r2SCAN+U predicts that CrCoO<sub>4</sub>H<sub>2</sub> [P-3m1] has a theoretical band gap of 2.24 eV.
r2SCAN+rVV10 shifted to the HSE06 gap gives Cs2GeS3 [C2/m] a refractive index at 589 nm (along b) of 1.93, a refractive index at 589 nm (at 16° from a) of 2.04 and a refractive index at 589 nm (at 50° from c) of 2.06.
r2SCAN meta-GGA predicts that SnAuCa<sub>2</sub> [Fm-3m] has an interband ε2 (0.5 eV) of 67, an interband ε2 (0.75 eV) of 22, an interband ε2 (1 eV) of 8.4, an interband ε2 (1.25 eV) of 16, an interband ε2 (1.5 eV) of 19 and an interband ε2 (2 eV) of 13.
r2SCAN meta-GGA predicts that barite-type SrSO<sub>4</sub> has a quadrupole coupling size (S) of 1.00 MHz and a highest NQR line (S) of 0.563 MHz. As measured, SrSO4 (Pnma) has a quadrupole coupling of 1.31 MHz (for S, for ³³S, by solid-state NMR).